- ordered Si0.125Ge0.875 [P-43m], +1.6% biaxial strain in the (111) plane: DFT (PBEsol) (remark: without LO-TO splitting) top zone-centre optical mode 375 cm-1
- BaHf2O6Sn [P4/mmm]: DFT (PBEsol) mean atomic volume 14.1 Å³ per atom
- AlGa2P3 [P3m1]: r2SCAN meta-GGA cell parameter a 3.862 angstrom, c-axis lattice parameter 18.91 angstrom, density ρ 3.526 g/cm3, ⟨dNN⟩ 2.363 angstrom
- CuPt-type In0.5Ga0.5P: DFT (PBE) min. optical phonon freq. at Γ (imag. as negative) 64.22 cm-1
- Co2FeTl [Fm-3m]: DFT-LDA net spin moment 1.28 μB per atom
- wurtzite InN [P63mc], -3.6% biaxial strain in the (11-20) plane: MACE-MPA-0 (machine-learned potential) mean atomic volume 15.5 Å³ per atom [experiment: unstrained InN (P63mc): volume 15.39 Å³/atom (diffraction)]
- MoTe4Ti [P2_1/m], -1.5% biaxial strain in the (001) plane: PBE+D3(BJ) cell parameter a 6.256 angstrom, cell length b 3.478 angstrom, c-axis lattice parameter 13.68 angstrom, density ρ 7.370 g/cm3, ⟨dNN⟩ 2.722 angstrom, minimum distance from Te to its nearest neighbors 2.684 angstrom
- AsZr [Fm-3m]: SevenNet-l3i5 (machine-learned potential) isotropic shear modulus μ (Hill approximation) 44.84 GPa, Hill Young's modulus EH 119.9 GPa, C11 255.9 GPa, C12 55.85 GPa, C44 24.42 GPa